Simulation summary

Ba$_{2}$SrO$_{3}$ (Immm) by mBEEF (remark: doubtful) -> orientationally averaged effective hole mass (harmonic average) 1.033 m0
CdHgS$_{2}$ (C2), +1.2% biaxial strain in the (010) plane by PBEsol (remark: without LO-TO splitting) -> maximum zone-center phonon frequency (no LO-TO splitting) 319 cm⁻¹
MgSc$_{2}$Pd$_{3}$ (P4/mmm), +1.2% uniaxial strain along [110] by mBEEF (remark: doubtful) -> DOS near E$_{F}$ (about ±0.2 eV) 0.457 states/eV per atom
Ba$_{2}$TaNO$_{3}$ (Cmcm) by SCAN (remark: doubtful: it includes the strain energy of another functional's geometry) -> E$_{form}$ -2.79 eV/atom
TaVO5 (P-1) by r2SCAN+D3(BJ) -> mean atomic volume 10.9 A^3/atom [lab value: TaVO5 (Pnma): volume = 16.19 Å³/atom (diffraction)]
ScAl$_{3}$N$_{4}$ (P3m1), -3% biaxial strain in the (0001) plane by r2SCAN -> E$_{strain}$ 26.35 meV/atom, average of the two in-plane principal stresses (tension taken as positive) -12.77 GPa
TaAgPtPd (I$\bar{4}$m2) by r2SCAN -> theoretical density 15.48 g/cm3, average nearest-neighbor distance 2.777 Å, lattice parameter a 3.928 Å, c-axis lattice parameter 8.209 Å, average of the 12 shortest interatomic distances from the Ag site 2.819 Å
Cr$_{10}$MnCu (C2/m) by r2SCAN (remark: doubtful) -> mean Cu–neighbor distance (14 nearest neighbors) 2.749 Å, mean Mn–neighbor distance (14 nearest neighbors) 2.752 Å
RbAgC$_{2}$ (P4/mmm) by HSE06 (remark: without LO-TO splitting) -> maximum zone-center phonon frequency (no LO-TO splitting) 2050 cm⁻¹ [lab value: highest zone-centre phonon = 1961 cm⁻¹ (powder, Raman)]
HfRuTiSi$_{2}$ (I$\bar{4}$m2) by LDA -> mean atomic volume 15.2 A^3/atom
MoPdSe$_{4}$ (P2$_{1}$/c) by BEEF-vdW -> mean atomic volume 20.5 A^3/atom
CsCuSi$_{2}$ (P4$_{2}$/mmc) by PBEsol -> electron band mass 0.23 m0
Hf2SiN4 (P-3m1), on the lattice of Hf2CN4 by r2SCAN -> DOS near E$_{F}$ (about ±0.2 eV) 0.084 states/eV per atom
γ′-trinickel aluminide, +1.6% biaxial strain in the (001) plane, other dimensions held by r2SCAN+rVV10 -> DOS near E$_{F}$ (about ±0.2 eV) 0.559 states/eV per atom, average v$_{F}$ 3.112 10⁵ m/s, DOS spin polarization near E$_{F}$ -62.07 %, maximum local spin moment 0.360 μ_B, E$_{strain}$ 7.539 meV/atom, average of the two in-plane principal stresses (tension taken as positive) 6.619 GPa [lab value: unstrained Ni3Al (cubic Cu3Au type (L1_2), Pm-3m): ordered moment = 0.075 μB (for Ni, magnetisation)]
Mg$_{2}$ZrO$_{4}$ (C2/m) by LDA+U -> orientationally averaged effective hole mass (harmonic average) 0.987 m0
Tl2Ga2S3Te (P3m1), at 1 GPa by rVV10 -> mean atomic volume 27.2 A^3/atom
Y$_{2}$OH$_{4}$ (R$\bar{3}$m) by PBEsol -> mean atomic volume 9.4 A^3/atom
Cd$_{5}$HgSe$_{4}$Te$_{2}$ (P3m1), +1.5% uniaxial strain along [11-20] by r2SCAN (remark: without LO-TO splitting) -> maximum zone-center phonon frequency (no LO-TO splitting) 191 cm⁻¹
AgGaSnO$_{4}$ (I$\bar{4}$), on the lattice of AgScSnO4 by PBEsol (remark: doubtful) -> ε(0) 10.8
B$_{2}$PAs (P$\bar{4}$m2), at 16 GPa by HSE06 -> calculated band-gap energy 1.70 eV
MgZnInSn (P3m1) by optB86b-vdW -> E$_{form}$ 0.02 eV/atom
Au$_{2}$HgSiS$_{3}$Se (Cm) by HSE06 -> mean atomic volume 25.1 A^3/atom
L21 MnFe$_{2}$Si, -1.5% uniaxial strain along [001] by PBEsol -> mean atomic volume 10.5 A^3/atom [lab value: unstrained MnFe2Si (Fm-3m): volume = 10.92 Å³/atom (diffraction)]
Ba$_{2}$SrRuSe$_{6}$ (I4/m) by HSE06 (remark: doubtful) -> calculated band-gap energy 0.74 eV